Relaxed structures from a DFT study of interstitial H in Bi2Se3 (R-3m)

They can include metastable forms and reference structures, such as a clean host or a free molecule. Learned potentials proposed many of the starting structures, and made any amorphous part.

A periodic cell (Bi20HSe30, charge -1), relaxed in DD-RSH-CAM:
51
Lattice="-10.3616 3.5894 0 -4.1447 -4.7858 -9.76 -6.217 -5.9823 9.76" pbc="T T T"
Bi -12.418 -2.409 -7.888
Bi -8.294 -2.409 -7.904
Se -10.377 -3.606 -6.355
Se -14.511 -3.561 -6.328
Se -6.544 -3.764 -6.224
Se -12.089 -0.173 -6.214
H -4.152 -2.384 -5.113
Se -16.606 -4.81 -3.451
Se -12.431 -4.823 -3.465
Se -14.506 -1.221 -3.487
Se -10.333 -1.214 -3.469
Se -6.212 -1.189 -3.494
Se -8.333 -4.843 -3.448
Bi -12.431 -2.383 -1.988
Bi -8.299 -2.394 -1.96
Bi -4.145 -2.415 -1.97
Bi -18.663 -5.957 -1.916
Bi -14.459 -6.002 -1.877
Bi -10.368 -5.999 -1.884
Bi -6.275 -6.038 -1.892
Bi -10.358 1.262 -1.881
Se -16.605 -7.183 -0.035
Se -12.448 -7.183 0.013
Se -8.283 -7.181 -0.002
Se -14.493 -3.568 -0.044
Se -10.332 -3.567 -0.039
Se -6.18 -3.584 -0.048
Se -12.438 -0.021 -0.04
Se -8.274 -0.018 -0.04
Se -4.149 -0.004 -0.04
Se -0.017 -0.005 -0.006
Bi -8.267 -4.76 1.839
Bi -16.538 -4.795 1.866
Bi -12.417 -4.764 1.856
Bi -14.515 -1.201 1.888
Bi -10.353 -1.179 1.895
Bi -6.206 -1.208 1.886
Bi -2.087 -1.211 1.851
Bi -10.349 -8.389 2.851
Se -14.448 -5.969 3.405
Se -6.222 -5.98 3.424
Se -12.43 -2.361 3.418
Se -8.272 -2.367 3.415
Se -4.15 -2.413 3.42
Se -10.328 -5.622 3.51
Se -8.266 -7.161 6.31
Se -14.518 -3.574 6.287
Se -10.342 -3.578 6.319
Se -6.234 -3.589 6.3
Bi -12.438 -4.77 7.795
Bi -8.264 -4.769 7.884

A periodic cell (Bi20HSe30, net moment 1 μB), relaxed in DD-RSH-CAM:
51
Lattice="-10.3616 3.5894 0 -4.1447 -4.7858 -9.76 -6.217 -5.9823 9.76" pbc="T T T"
Bi -12.418 -2.383 -7.852
Bi -8.317 -2.348 -7.865
Se -14.485 -3.572 -6.305
Se -10.347 -3.556 -6.321
Se -6.185 -3.58 -6.338
Se -12.417 0.025 -6.318
H -5.049 -4.24 -4.593
Se -6.19 -1.159 -3.46
Se -16.578 -4.787 -3.441
Se -12.384 -4.801 -3.437
Se -8.283 -4.798 -3.448
Se -10.314 -1.221 -3.425
Se -14.567 -1.15 -3.444
Bi -18.654 -5.98 -1.934
Bi -14.489 -5.956 -1.914
Bi -10.34 -6.03 -1.935
Bi -6.288 -6.002 -1.867
Bi -8.218 -2.37 -1.927
Bi -4.142 -2.286 -1.869
Bi -10.354 1.21 -1.907
Bi -12.218 -2.497 -1.807
Se -10.372 -3.569 -0.064
Se -20.709 -7.17 -0.007
Se -16.541 -7.164 0.028
Se -12.419 -7.162 0
Se -8.273 -7.161 0.001
Se -14.493 -3.566 0
Se -6.199 -3.58 0.012
Se -12.426 -0.002 -0.005
Se -8.27 0.013 -0.007
Se -4.126 0.026 -0.007
Bi -10.343 -8.371 1.91
Bi -16.561 -4.769 1.909
Bi -12.436 -4.785 1.936
Bi -14.468 -1.179 1.906
Bi -10.334 -1.165 1.938
Bi -6.194 -1.186 1.914
Bi -2.046 -1.212 1.895
Bi -8.231 -4.787 1.988
Se -10.351 -5.96 3.448
Se -12.406 -2.37 3.445
Se -4.117 -2.368 3.44
Se -14.505 -5.956 3.453
Se -6.203 -5.951 3.461
Se -8.263 -2.36 3.46
Se -8.285 -7.164 6.324
Se -14.505 -3.587 6.303
Se -10.349 -3.57 6.313
Se -6.193 -3.616 6.287
Bi -8.285 -4.763 7.845
Bi -12.43 -4.745 7.835

A periodic cell (Bi20HSe30, net moment 1 μB), relaxed in DD-RSH-CAM:
51
Lattice="-10.3616 3.5894 0 -4.1447 -4.7858 -9.76 -6.217 -5.9823 9.76" pbc="T T T"
Bi -12.425 -2.422 -7.891
Bi -8.297 -2.41 -7.891
Se -14.492 -3.572 -6.326
Se -10.365 -3.598 -6.346
Se -6.538 -3.777 -6.184
Se -12.125 -0.167 -6.198
H -4.165 -2.347 -5.049
Se -16.579 -4.819 -3.457
Se -12.399 -4.836 -3.48
Se -8.303 -4.836 -3.486
Se -14.507 -1.232 -3.488
Se -10.359 -1.204 -3.511
Se -6.23 -1.185 -3.498
Bi -12.421 -2.383 -2.01
Bi -8.306 -2.388 -1.997
Bi -4.14 -2.412 -1.97
Bi -18.65 -5.964 -1.917
Bi -14.445 -6.013 -1.895
Bi -10.354 -6.009 -1.896
Bi -6.265 -6.044 -1.898
Bi -10.356 1.273 -1.885
Se -6.219 -3.583 -0.062
Se -16.569 -7.175 -0.026
Se -12.418 -7.163 0.005
Se -8.279 -7.182 0.005
Se -14.511 -3.589 -0.049
Se -10.346 -3.579 -0.046
Se -12.45 -0.024 -0.049
Se -8.272 -0.019 -0.042
Se -4.138 -0.007 -0.035
Se -10.368 3.573 -0.006
Bi -12.429 -4.754 1.845
Bi -8.275 -4.758 1.84
Bi -16.55 -4.787 1.866
Bi -14.52 -1.193 1.887
Bi -10.353 -1.186 1.89
Bi -6.2 -1.21 1.887
Bi -2.085 -1.226 1.862
Bi -10.368 -8.365 2.92
Se -14.463 -5.971 3.407
Se -6.234 -5.974 3.423
Se -12.442 -2.352 3.412
Se -8.272 -2.364 3.412
Se -4.149 -2.423 3.427
Se -10.36 -5.582 3.543
Se -8.269 -7.155 6.312
Se -14.516 -3.574 6.286
Se -10.335 -3.6 6.306
Se -6.218 -3.598 6.299
Bi -12.441 -4.772 7.796
Bi -8.26 -4.777 7.887
